[r²SCAN+rVV10] NbReS4 in P-6m2: minimum optical phonon frequency ω_min at the Γ point (imaginary modes negative) = 28.20 cm^-1
[HSEsol] In2AuCl3 in P-3m1, at 1.5 GPa: calculated band-gap energy = 1.56 eV
[CHGNet 0.3.0 (machine-learned potential)] NaO4I in I41/a, -1.2% uniaxial strain along [110] (remark: without LO-TO splitting): highest-frequency Γ mode without LO–TO splitting = 761 cm^-1 [observed: unstrained NaO4I (I41/a): highest zone-centre phonon = 847.3 cm⁻¹ (powder, 293 K, Raman)]
[PBEsol] ordered Hg0.5Zn0.5S0.75Se0.25 in P3m1: incompressibility = 63 GPa
[PBEsol] CoAl3 in P4/mmm, biaxially strained by +2.4% in the (001) plane: minimum optical phonon frequency ω_min at the Γ point (imaginary modes negative) = 109.4 cm^-1
[PBEsol] ordered Hf0.25Zr0.75O2 in Pmmm: electron band mass = 0.77 m0
[optB88-vdW] Cr2OSeI2 in Pmm2: near-Fermi-level density of states (DOS, window half-width ≈ 0.2 eV) = 0.420 states/eV per atom, degree of spin polarisation around EF = 96.57 %, maximum atom-resolved spin moment = 3.327 μB
[PBE+U] EuBe2Si2O7 in Pmn2_1: volume = 11.1 Å3/atom
[PBEsol] cubic SrTiO3 in Pm-3m, at 4 GPa (remark: doubtful): minimum optical phonon frequency ω_min at the Γ point (imaginary modes negative) = 65.82 cm^-1
[PBEsol] PbCl2, sheet, +1% uniaxial strain along a shortest lattice vector, other dimensions held: calculated minimum vertical band gap = 3.584 eV
[PBEsol] delta-NbN, at 9 GPa: C44 = 94.35 GPa, Poisson's ratio νH in the Hill approximation = 0.312, longitudinal wave velocity of the polycrystalline aggregate = 8.238 km/s, polycrystalline transverse sound velocity = 4.309 km/s, elastic-constant Debye temperature TD = 661.0 K [observed: NbN (Fm-3m) at ambient pressure: C44 = 117 GPa (295 K, neutron scattering), Poisson's ratio = 0.26 (sound velocity), Debye temperature = 363 K (calorimetric, heat capacity); NbN (hexagonal epsilon-NbN, P63/mmc) at ambient pressure: longitudinal speed of sound = 8.77 km/s (ceramic, 300 K, ultrasonic interferometry), transverse speed of sound = 4.91 km/s (ceramic, 300 K, ultrasonic interferometry)]
[PBEsol] LaAuSb2 in P4/nmm: C33 = 90.45 GPa, C44 = 34.48 GPa, Poisson's ratio νH in the Hill approximation = 0.302, longitudinal wave velocity of the polycrystalline aggregate = 3.555 km/s, polycrystalline transverse sound velocity = 1.893 km/s, elastic-constant Debye temperature TD = 214.5 K
[PBEsol] Hg3AsSe4I, atomically thin sheet, in-plane strain: +2%, biaxial: elastic strain energy = 3.833 meV atom⁻¹, mean in-plane 2D stress (positive = tensile) = 0.549 N/m
[PBE] Fe3GaBi in R-3m: near-Fermi-level density of states (DOS, window half-width ≈ 0.2 eV) = 0.589 states/eV per atom, degree of spin polarisation around EF = 2.36 %, maximum atom-resolved spin moment = 2.207 μB
[PW91] ordered Cd0.5Zn0.5Cl2, atomically thin sheet, in-plane strain: +1%, biaxial: ionisation energy = 7.96 eV
[PBE] ordered Ta0.5Nb0.5C in P-6m2, at 5 GPa: volume = 12.9 Å3/atom